DFT results

1. InGaAlP3 (space group Imm2), Ge substituting for P (next to 2 Al and 2 In), 1 in 15: MACE-MPA-0 (machine-learned potential) ΔE_sub 1.26 eV
2. hexagonal BP (space group #194), atomically thin sheet, 2L: rev-vdW-DF2 EA 4.93 eV
3. (010) baddeleyite-type TaNO surface, 5.1 Å thick layer: DFT (PBE) calculated energy band gap 0.69 eV [measured: bulk TaNO (P21/c): band gap 2.4 eV (powder, metal-loaded photocatalyst)]
4. (0001) corundum-type In₂O₃ surface (space group #167), 9.8 Å thick layer: DFT (PBE) ionisation energy 6.42 eV [measured: In2O3 (Ia-3): ionisation energy 8.15 eV]
5. wurtzite GaP (space group #186): HSE06@PBE calculated energy band gap 2.16 eV [measured: GaP (P63mc): band gap 2.19 eV (nanostructure, film, 10 K, photoluminescence excitation)]
6. monoclinic BaGa₂As₂ (space group #14): optB88-vdW calculated smallest direct gap 1.286 eV
7. (001) MoPt2-type VPt₂ surface, 12.6 Å thick layer: DFT (r2SCAN) near-Fermi-level density of states (DOS, window half-width ≈ 0.2 eV) 1.119 states/eV per atom
8. orthorhombic Al₂PAs (space group #31): DFT (PBE) (remark: doubtful) directional harmonic mean hole mass ⟨1/m_h*⟩⁻¹ 0.455 m_0
9. TiAu4 (space group I4/m), (001) surface, 4.0 Å film: DFT (PBEsol) mean nearest-neighbour distance 2.659 Å, film thickness measured between the outermost atomic centers 2.106 Å, min. internuclear distance 2.659 Å
10. ScSbSe2Te (space group R3m), sheet, 1 layer: PET-OMat-S+D3(BJ) (machine-learned potential) E_form -0.73 eV atom⁻¹
11. orthorhombic SnGeSi₂O₈ (space group #35), neutral tin-on-silicon antisite (site 2 of 2), 24-atom supercell, referenced to the pure elements: revPBE (remark: doubtful: it includes the strain energy of another functional's geometry) formation energy E_f 3.84 eV
12. hexagonal NbSiC₂ (space group #186): PET-OMAD-S (machine-learned potential) bulk modulus K 194 GPa
13. cubic Si₇C (space group #215): DFT (PBEsol) E_form 0.17 eV atom⁻¹
14. (100) orthorhombic CsBaI₃ surface (space group #62), 9.1 Å thick layer: DFT (r2SCAN) mean nearest-neighbour distance 3.504 Å, film thickness measured between the outermost atomic centers 7.964 Å, min. internuclear distance 3.312 Å
15. tetragonal PbGeC₂ (space group #115): DFT (r2SCAN) calculated maximum bandgap in the neighbourhood of the Fermi energy 0.612 eV, calculated energy of the lowest unoccupied state relative to the highest occupied state 0.612 eV
16. tetragonal MgCd₂S₃ (space group #119), substitutional antimony impurity at the sulfur site (next to 4 Cd), site fraction 1/15: PBEsol0 calculated energy of the lowest unoccupied state relative to the highest occupied state 1.409 eV, total magnetization of the cell 1 μ_B, max. atomic spin moment m_s 0.268 μ_B
17. PtSnMoSe6 (space group R3), sheet, 1 layer: DFT-LDA calculated energy band gap 0.40 eV
18. (11-20) NiAs-type CrTe surface, 4.1 Å thick layer: DFT (PBE) mean nearest-neighbour distance 2.744 Å, film thickness measured between the outermost atomic centers 2.758 Å, min. internuclear distance 2.744 Å
19. InGa4AlN6 (space group Cm), C substituting for N (site 3 of 4), 1 in 18: DFT-LDA (remark: doubtful: the moment doesn't fit the electron count, so bands are partly filled on this k-mesh) calculated maximum bandgap in the neighbourhood of the Fermi energy 1.181 eV, calculated energy of the lowest unoccupied state relative to the highest occupied state 0.000 eV
20. orthorhombic Pt₂Si (space group #69), neutral silicon vacancy, in-plane strain: +1.2% biaxial, plane: (110), cell size: 24 atoms, μ_Pt at the Pt-rich limit: DFT (PBEsol) formation energy E_f 0.98 eV
21. (11-20) rhombohedral InGa₂Al₂Sb₅ surface (space group #160), 8.9 Å thick layer: PBE+D3 (remark: doubtful: it includes the strain energy of another functional's geometry) specific surface energy 0.62 J/m2
22. (010) orthorhombic TiSi surface (space group #65), 8.3 Å thick layer: DFT (PBEsol) specific surface energy 1.38 J/m2
23. monoclinic Mg₅ZnSi₂O₁₀ (space group #12): rigid-ion Morse (force field) (remark: doubtful: the cell and its end members may not have kept one structure) Zn₃SiO₅–Mg₃SiO₅ mixing energy (P4/nmm endmembers as reference) 3.153 meV per atom
24. tetragonal HfAgGe (space group #139), neutral silver-on-germanium antisite, 30 atoms per supercell: DFT (PBEsol) average nearest-neighbor outward relaxation at the defect site 0.052 Å, largest displacement magnitude among host-lattice atoms 0.083 Å
25. tetragonal In₂GaAlN₄ (space group #82): DFT (PBE) cell length a 4.782 Å, c-axis lattice parameter 9.374 Å
26. monoclinic In₃GaP₃As (space group #8), substitutional cadmium impurity at the indium site (site 2 of 3), site fraction 1/12: r2SCAN+D3(BJ) ΔE_sub 1.10 eV
27. MgCdSn2O6 (space group R3): WC directional harmonic mean hole mass ⟨1/m_h*⟩⁻¹ 2.215 m_0
28. tetragonal Ba₄F₄I₃Cl (space group #107): r2SCAN+D4 (remark: doubtful: it includes the strain energy of another functional's geometry) E_form -3.41 eV atom⁻¹
29. orthorhombic Ga₂AlN₃ (space group #44), neutral aluminum vacancy, 30 atoms per supercell: DFT (PBEsol) average nearest-neighbor outward relaxation at the defect site 0.213 Å, largest displacement magnitude among host-lattice atoms 0.239 Å
30. vacancy-ordered double perovskite Rb₂SnBr₆: PET-OMAD-S (machine-learned potential) average volume per atom 33.3 Å³ per atom
31. NiAs-type NiSb: revPBE average volume per atom 17.9 Å³ per atom [measured: volume 17.28 Å³/atom (diffraction)]
32. SiC (space group Iba2): DFT-LDA enthalpy of mixing ΔH_mix with respect to pure Ia-3 silicon and Ia-3 carbon 3.673 meV per atom